Calculated properties

## orthorhombic Mg1 O4 Zn3 (Pmn21)
HSEsol results
calculated electronic band gap: 2.72 eV
experiment: Mg1 O4 Zn3 (alloy, P63mc): band gap 3.83 eV (film, optical absorption)

## orthorhombic N3 Nb1 Ta2 (Amm2)
PBEsol results
remark: doubtful
D(E) averaged from about 0.2 eV below to about 0.2 eV above EF: 0.056 states/eV per atom

## FePO3 (C2/m)
rev-vdW-DF2 results
remark: not the ground state
density: 3.952 g cm⁻³
average nearest-neighbor distance ⟨dNN⟩: 1.661 Å
cell parameter a: 4.976 Å
unit-cell parameter b: 8.730 Å
c-axis lattice parameter: 5.416 Å
cell angle beta (conventional cell): 105.6 deg

## InGaPSb (Pmm2)
MACE-MPA-0 (machine-learned potential) results
compression modulus: 53 GPa

## cubic perovskite SrNbO3 (Pm-3m), +0.75% biaxial strain in the (110) plane
PBE results
density: 5.618 g cm⁻³
average nearest-neighbor distance ⟨dNN⟩: 2.199 Å
minimum first-shell coordination distance d_min of Sr: 2.853 Å
distance from Sr to its farthest first-shell neighbor: 2.893 Å
perpendicular strain ε⊥ along the (110) normal: -0.661 %

## tetragonal Fe2 Mo1 O6 (P42/mnm)
PBE+U results
highest spin magnetic moment among all atomic sites: 4.280 μ_B

## 3C-gallium phosphide, +2% (110) biaxial strain
PW91 results
reciprocal of the direction-averaged inverse hole effective mass: 0.173 m0
strain energy Es: 8.712 meV per atom
average in-plane stress (tensile positive): 3.267 GPa
experiment: unstrained GaP (cubic, F-43m): hole mass 0.6 m_e

## CuAlTi2O6 (R3)
r2SCAN results
lowest optical-branch frequency at the BZ center (negative for an imaginary mode): 84.99 1/cm

## trigonal Ga1 In1 N2 (P3m1), (0001) in-plane biaxial strain of +1.5%, no out-of-plane cell relaxation
LDA results
remark: without LO-TO splitting
highest phonon wavenumber at q = 0 (without LO–TO splitting): 642 1/cm

## α-quartz beryllium fluoride (P3121), -0.75% (0001) biaxial strain
PBEsol results
calculated electronic band gap: 8.42 eV

## cubic gallium antimonide, +3% (001) biaxial strain
vdW-DF2 results
strain energy Es: 9.186 meV per atom
average in-plane stress (tensile positive): 1.486 GPa

## cubic Ge1 Ti1 (F-43m), same cell size and shape as SnGe
PET-MAD-S 1.6 (machine-learned potential) results
remark: without LO-TO splitting
highest phonon wavenumber at q = 0 (without LO–TO splitting): 176 1/cm

## trigonal Fe5 Mn1 (P-3m1), +0.75% (0001) biaxial strain
LDA results
net magnetization: 1.81 Bohr magnetons per atom

## monoclinic Co1 Ir1 (Pm)
PBE results
minimum first-shell coordination distance d_min of Co: 2.501 Å
distance from Co to its farthest first-shell neighbor: 2.717 Å

## 33R-silicon carbide, +1.6% [0001] uniaxial strain
r2SCAN results
calculated electronic band gap: 2.28 eV
experiment: unstrained SiC (33R, R3m): band gap 3.0 eV

## rhombohedral Hf1 Mo1 Na2 O6 (R3), +1% [1-100] uniaxial strain
PBEsol results
volume per atom: 12.0 Å^3/atom